Computed values

| Formula | Space group | Case | Functional | Remark | Result | measured |
|---|---|---|---|---|---|---|
| Co1 Ho1 O3 | Pnma | - | HSEsol | - | a-axis length 5.326 Å; cell parameter along the b axis 7.251 Å; length of lattice vector c 5.049 Å | a = 5.416, b = 7.375, c = 5.144 Å (diffraction, on the paper's own axes) |
| Ag7 As1 S6 | P2₁3 | - | r2SCAN-L | - | volume per atom 21.1 Å^3/atom | volume = 20.52 Å³/atom (diffraction) |
| scheelite-type PbWO₄ | - | - | PBE0 | - | volume per atom 15.2 Å^3/atom | volume = 14.87 Å³/atom (1 K, diffraction) |
| Li1 N3 | C2/m | - | vdW-DF-cx | - | K0 35 GPa | bulk modulus = 19.1 GPa (equation of state) |
| spinel CdCr2S4 | Fd-3m | - | vdW-DF-cx | - | calculated bandgap 0.34 eV | optical gap = 1.6 eV (spinel, 298 K) |
| α-BeCl₂ | - | - | r2SCAN+D4 | - | formation enthalpy -1.69 eV per atom | formation enthalpy = -490.8 kJ/mol (orthorhombic, 298 K) |
| In4Te3 | Pnnm | - | AM05 | - | formation enthalpy -0.25 eV per atom | formation enthalpy = -235.5 kJ/mol, or -0.3487 eV/atom (powder, 298.15 K, bomb calorimetry of the reaction with Te to InTe) |
| Nb2 S11 Tl4 | P-1 | - | GGA-PBEsol | - | calculated direct band gap 1.11 eV | - |
| calciotantite (CaTa₄O₁₁) | - | - | HSE | - | formation enthalpy -3.05 eV per atom | - |
| C2 Si1 Ti3 | P6₃/mmc | - | rev-vdW-DF2 | - | elastic constant C33 358 GPa; elastic constant C44 156 GPa; elastic constant C66 140 GPa | - |
| Br1 Cd1 Hg1 S1 | Cmmm | - | HSEsol | - | formation enthalpy -0.31 eV per atom | - |
| perovskite KMgF3 | Pm-3m | - | rVV10 | - | calculated direct band gap 7.22 eV | - |
| B4 Be4 Na2 O11 | P1 | on the r2SCAN structure | G₀W₀@HSE06 | - | calculated direct band gap 9.02 eV | - |
| Mn1 O4 S1 | Cmcm | - | optB86b-vdW | in its own antiferromagnetic order | magnetization M 0.00 μB per atom | - |
| fluorite-type SrF₂ | - | - | r²SCAN | - | a-axis length 5.787 Å | a = 5.794 Å (fluorite type (C1)) |
| B2 LuIr | Pm-3m | - | HSE | - | a-axis length 3.348 Å | a = 3.33 Å (diffraction) |